DFT results

Within hybrid DFT (HSE06), Pd2As3P (P1) is found to have a theoretical band gap Eg of 0.9 eV. a rutile GeO₂(001) slab (P4₂/mnm, #136) (5.8 Å film) was studied in HSE06@PBE, where its theoretical band gap Eg equals 3.9 eV. As measured, bulk GeO2 (rutile, P42/mnm) has an optical gap of 5.35 eV (direct-allowed transition). an IrCu₅(100) slab (C2/m, #12) (6.3 Å film) was studied in DFT-PBEsol, where its theoretical band gap Eg equals 0.0 eV. Within PBE+D3(BJ), NbWS₄ (Pmmn, #59) is found to have a theoretical band gap Eg of 0.0 eV. A two-dimensional crystal of PbO (P4/nmm, #129) (1 layer) was studied in HSE06@PBE, where its theoretical band gap Eg equals 3.6 eV. When bulk PbO (α, P4/nmm) is measured, the band gap is 1.96 eV (direct). scheelite-type HfSiO₄ (I4₁/a, #88) was studied in PBE0, where its theoretical band gap Eg equals 7.6 eV. Experimentally, HfSiO4 (amorphous) has a band gap of 6.0 eV. A two-dimensional crystal of Sb₃AsN₄ was studied in DFT (LDA) (remark: doubtful: it relaxed to a cell whose proportions differ from the given one's by over 8%), where its theoretical band gap Eg equals 1.8 eV. A two-dimensional crystal of ordered PtSe₀.₇₅S₀.₇₅Te₀.₅ was studied in HSEsol, where its theoretical band gap Eg equals 0.4 eV. Within DFT-PBE, a Ru₃Rh₄(100) slab (C2/m, #12) (4.5 Å film) is found to have a theoretical band gap Eg of 0.0 eV. Within DFT-PBE, MnCoPtNi (Pmm2) is found to have a theoretical band gap Eg of 0.0 eV. Within DFT-PBE, wurtzite CdS (P6₃mc, #186) is found to have a theoretical band gap Eg of 1.2 eV. In the lab, CdS (P63mc) shows a band gap of 2.4 eV (greenockite). GeSb₂Se₂Te₂ (R3m, #160) was studied in rev-vdW-DF2, where its theoretical band gap Eg equals 0.3 eV. Within HSE06@PBE, a two-dimensional crystal of Bi₂Te₂S (R3̄m, #166) (2 layers) is found to have a theoretical band gap Eg of 0.9 eV. Measurements on bulk Bi2Te2S (R-3m) find a band gap of 0.22 eV (polycrystal, from the Seebeck coefficient against temperature). YScTa₂O₈ (P2, #3) was studied in hybrid DFT (HSE06), where its theoretical band gap Eg equals 5.8 eV. Within DFT-PBEsol, an ordered In₀.₅Al₀.₅N(110) slab (I4̄2d, #122) (5.0 Å film) is found to have a theoretical band gap Eg of 0.6 eV. Experimentally, In0.5Al0.5N (alloy, wurtzite, P63mc) has an optical gap of 2.56 eV (film, sputtered on sapphire, degenerate n-type 10^20-10^21 cm-3, Burstein-Moss shifted). Within DFT-PBE, La₆AlAs (P4/mmm, #123) is found to have a theoretical band gap Eg of 0.0 eV.